{"formula": "MnFe2Ni8", "sg": "C2/m", "case": "+3.6% uniaxial strain along [100]", "xc": "DFT (PBEsol)", "near-Fermi-level density of states (DOS, window half-width ≈ 0.4 eV) [states/eV per atom]": 1.133, "spin polarization ratio near the Fermi energy [%]": -34.41, "maximum site-projected spin moment [μ_B]": 3.148, "total energy per atom referenced to zero strain [meV per atom]": 9.628, "uniaxial stress (tension positive) [GPa]": 7.401}
{"formula": "MnCu4Sn", "sg": "R3m", "xc": "DFT (PBEsol)", "near-Fermi-level density of states (DOS, window half-width ≈ 0.4 eV) [states/eV per atom]": 0.281, "maximum site-projected spin moment [μ_B]": 3.970, "experiment": "MnCu4Sn (F-43m): ordered moment 4.7 μB (for Mn, at 22 K, by neutron diffraction)"}
{"formula": "W5Si3", "sg": "I4/mcm", "case": "at 6 GPa", "xc": "HSE06 hybrid DFT", "near-Fermi-level density of states (DOS, window half-width ≈ 0.4 eV) [states/eV per atom]": 0.423}
{"formula": "CoNiAlSi2", "sg": "P21/m", "xc": "EV93", "near-Fermi-level density of states (DOS, window half-width ≈ 0.4 eV) [states/eV per atom]": 0.242}
{"formula": "Zr3TaCr8", "sg": "R3m", "xc": "HISS", "near-Fermi-level density of states (DOS, window half-width ≈ 0.4 eV) [states/eV per atom]": 0.389}
{"formula": "Mg3Y3RhCuZn", "sg": "P-62c, No. 190", "case": "applied [1-100]–[11-20] shear of +2.25%", "xc": "r2SCAN meta-GGA", "near-Fermi-level density of states (DOS, window half-width ≈ 0.4 eV) [states/eV per atom]": 0.678, "total energy per atom referenced to zero strain [meV per atom]": 0.798, "τ [GPa]": 0.549}
{"formula": "RuRh2In3", "sg": "I4/mmm, No. 139", "xc": "r2SCAN meta-GGA", "near-Fermi-level density of states (DOS, window half-width ≈ 0.4 eV) [states/eV per atom]": 0.301}
{"formula": "MoTa2SnSe8", "sg": "P2/m, No. 10", "xc": "r2SCAN+rVV10", "near-Fermi-level density of states (DOS, window half-width ≈ 0.4 eV) [states/eV per atom]": 0.259}